Simulation summary

Crystal & Space group & Case & Method & Remark & Result & measured \\
\hline
SnSiTe3 & P-31m & -0.75% biaxial strain in the (0001) plane & r²SCAN+rVV10 & - & cell volume per atom 31 Å³ per atom & - \\
monoclinic HgIn$_4$Se$_3$ & No. 13 & - & r2SCAN & - & formation enthalpy -0.4 eV/atom & - \\
tetragonal NbTaS & No. 99 & - & r²SCAN+D3(BJ) & - & formation enthalpy -0.8 eV/atom & - \\
rhombohedral Sn$_2$Cd$_2$MgS$_5$ & No. 166 & lattice parameters set to MgCd$_2$Sn$_2$Se$_5$ values & PBEsol & - & polycrystalline shear modulus in the Voigt-Reuss-Hill approximation 9.71 GPa; Hill-averaged Young's modulus 27.01 GPa; C$_{11}$ 69.74 GPa; C$_{12}$ 29.57 GPa; C$_{13}$ 23.27 GPa & - \\
LaY3Ag2 & P4/mmm & +3.6% uniaxial strain along [110] & BEEF-vdW & - & calculated energy band gap 0.0 eV & - \\
Cd3PbS3Se & P4/mmm & on the lattice of Cd3HgS3Se & PBEsol & - & near-Fermi-level density of states (DOS, window half-width ≈ 0.2 eV) 0.142 states/eV per atom & - \\
triclinic C$_{12}$H$_4$P$_2$Se$_2$ & No. 2 & - & r²SCAN+D3(BJ) & doubtful & hole eff. mass (directional harmonic avg.) 1.951 m_0 & - \\
MgLa2SnO6 & R-3 & - & PET-OMat-S (machine-learned potential) & - & cell volume per atom 13 Å³ per atom & - \\
orthorhombic RhCoTiSi & No. 65 & pressure: 10 GPa & MVS & - & near-Fermi-level density of states (DOS, window half-width ≈ 0.4 eV) 0.616 states/eV per atom & - \\
tetragonal Pd$_6$MnNb & No. 123 & - & OFR2 & - & magnetic moment 0.6 μB per atom & - \\
orthorhombic NiW$_3$Mo$_2$ & No. 38 & pressure: 8 GPa & SevenNet-l3i5 (machine-learned potential) & - & cell volume per atom 15 Å³ per atom & - \\
rhombohedral CrO$_2$ & No. 160 & - & rev-vdW-DF2 & - & polycrystalline shear modulus in the Voigt-Reuss-Hill approximation 55.31 GPa; Hill-averaged Young's modulus 140.3 GPa; C$_{11}$ 466.8 GPa; C$_{12}$ 154.6 GPa; C$_{13}$ 13.75 GPa; C$_{33}$ 57.35 GPa & - \\
orthorhombic SnSiO$_4$ & No. 65 & - & PBEsol & - & Debye temperature derived from elastic moduli 721.8 K & - \\
GaAlB2As4 & Amm2 & - & r2SCAN & - & cell volume per atom 18 Å³ per atom & - \\
tetragonal SnFeLaN & No. 129 & ferromagnetic (001) sheets with alternating magnetization & PBEsol & - & cell volume per atom 18 Å³ per atom & - \\
PuPt & Cmcm & - & LDA & doubtful: it includes the strain energy of another functional's geometry & formation enthalpy -0.7 eV/atom & - \\
AlSe & - & atomically thin sheet & LDA & - & calculated direct band gap 2.603 eV & - \\
orthorhombic CuK$_2$C$_2$O$_6$ & No. 43 & pressure: 6 GPa & HSE06 & - & maximum local spin moment 0.746 μ_B & - \\
rhombohedral Al$_3$InBAs$_5$ & No. 160 & - & r²SCANh & - & calculated direct band gap 0.342 eV & - \\
Sc3SiSe2 & C2/m & C2/m order & PBEsol & - & cell volume per atom 20 Å³ per atom & - \\
orthorhombic CoFeIr$_8$ & No. 65 & - & PBEsol+DMFT & - & largest long-lived d-shell local moment in the paramagnetic state 2.039 μ_B; largest instantaneous d-shell moment m$_{inst}$ 2.486 μ_B & - \\
cubic double perovskite NbYBa$_2$O$_6$ & - & uniaxially strained by +1% along [111] & PBEsol & - & cell volume per atom 15 Å³ per atom & unstrained NbYBa2O6 (Fm-3m): volume 14.99 Å³/atom (diffraction) \\
Au2GeSe3 & P31m & - & r2SCAN & doubtful: it includes the strain energy of another functional's geometry & energy relative to the Cc phase 151.4 meV/atom & - \\
tetragonal Ga$_2$Ag$_2$La & No. 139 & - & PBEsol & - & formation enthalpy -0.4 eV/atom & - \\
rhombohedral AlW$_3$Nb$_3$Ti & No. 146 & - & r2SCAN & - & near-Fermi-level density of states (DOS, window half-width ≈ 0.2 eV) 0.553 states/eV per atom & - \\
tetragonal CdGeS$_2$ & No. 123 & - & LAK & - & formation enthalpy -0.4 eV/atom & - \\
paramelaconite (Cu$_4$O$_3$) & - & uniaxially strained by -0.75% along [100] & r2SCAN & - & near-Fermi-level density of states (DOS, window half-width ≈ 0.4 eV) 0.171 states/eV per atom; degree of spin polarisation around E$_F$ -8.18 %; maximum local spin moment 0.628 μ_B; strain energy 0.279 meV/atom; tension-positive uniaxial stress -1.023 GPa & unstrained Cu4O3 (I41/amd): ordered moment 0.46 μB (single crystal, for Cu, single-crystal neutron diffraction) \\
monoclinic Co$_2$PtCuO$_4$ & No. 10 & - & SCAN & doubtful: it includes the strain energy of another functional's geometry & formation enthalpy -1.2 eV/atom & - \\
orthorhombic Ga$_2$Fe$_3$Cr$_3$ & No. 47 & - & r2SCAN & doubtful & reflectance at 589 nm 54.67 %; refractive index at 589 nm 3.919; extinction coefficient κ (λ = 589 nm) 3.223; refractive index at 193 nm 1.480; extinction coefficient κ (λ = 193 nm) 2.055 & - \\
tetragonal Cu$_2$ScLuO$_2$Se$_2$ & No. 99 & - & PBEsol & - & formation enthalpy -1.9 eV/atom & - \\
monoclinic Au$_3$Cu$_3$Co$_2$ & No. 10 & - & vdW-DF-cx & - & calculated energy band gap 0.0 eV & - \\
orthorhombic GeH$_2$ClI & No. 33 & pressure: 6 GPa & r²SCAN0 & - & calculated direct band gap 5.163 eV & - \\